Simulation summary

The (11-20) surface of PbRuTeO6 (P312) (7.9 Å film) was studied in r²SCAN, where its net spin moment equals 0.07 Bohr magnetons per atom.
Within GGA-PBEsol, TiGe2 (P6_222, no. 180) is found to have a theoretical band-gap energy of 0.00 eV. As measured, TiGe2 (Fddd) has a band gap of 0 eV (metallic, no gap).
AlAu2Pd3 (C2/m, no. 12) was studied in GGA-PBEsol, where its density of states within about 0.4 eV of the Fermi energy equals 0.298 states/eV per atom.
Within TASK, Ga substituting for Ge in Cu2ZnGeS2Se2 (Fmm2) (20% Ga) is found to have a theoretical largest eigenvalue gap in the neighborhood of the Fermi level of 0.918 eV and a theoretical energy gap between occupied and unoccupied states of 0.000 eV. Experimentally, Cu2ZnGeS2Se2 (alloy, I-4) has a band gap of 1.69 eV (film, external quantum efficiency edge).